{"formula": "LiAsSe2", "sg": "Cc", "case": "(010) surface, atoms: as cut", "xc": "band alignment in G0W0 (on r2SCAN's bands)", "ionisation energy by G0W0 [eV]": 5.45, "electron affinity by G0W0 [eV]": 4.49}
{"formula": "Mg2Nb2VO8", "sg": "C2/c", "xc": "r2SCAN", "bulk modulus [GPa]": 154}
{"formula": "C2 Nb4 Si1", "sg": "Cmcm, no. 63", "case": "(131) facet", "xc": "r2SCAN", "surface energy [J/m²]": 2.27}
{"formula": "In2 O5 Zn2", "sg": "R3m, no. 160", "xc": "r2SCAN", "volume [Å³ per atom]": 12.9}
{"formula": "I8 La2 Sn1", "sg": "C2/m, no. 12", "xc": "r2SCAN+rVV10", "volume [Å³ per atom]": 40.8}
{"formula": "Ac5 Ge1 Te4", "sg": "I4/m, no. 87", "xc": "r2SCAN+rVV10", "bulk modulus [GPa]": 56}
{"formula": "Cu1 Nb1 O3", "sg": "C2/m, no. 12", "xc": "HSE06", "calculated least direct gap [eV]": 2.04, "experimental value": "smallest direct gap 2.09 eV (powder, diffuse reflectance)"}
{"formula": "Ga2 Zr3", "sg": "P4/mbm, no. 127", "case": "(100) facet", "xc": "r2SCAN", "adsorption energy of F by r2SCAN [eV]": -2.894}
{"formula": "F8 K2 Mn3", "sg": "Cmmm, no. 65", "xc": "r2SCAN+U", "bulk modulus [GPa]": 69}
{"formula": "sphalerite ZnTe", "case": "neutral zinc vacancy, Zn-rich regime", "xc": "r2SCAN", "defect formation energy [eV]": 2.60}
{"formula": "O4 V1 Y1", "sg": "I4_1/amd, no. 141", "case": "neutral oxygen vacancy", "xc": "r2SCAN", "change of the net moment by a vacancy [μB]": 0.00}
{"formula": "Fe8 Ni1", "sg": "I4/mmm, no. 139", "xc": "r2SCAN", "largest atomic moment [μB]": 2.89, "magnetisation [T]": 2.48, "size of the spin polarisation at Fermi level [%]": 38, "lead of parallel spins over the best other order [meV per magnetic atom]": 240}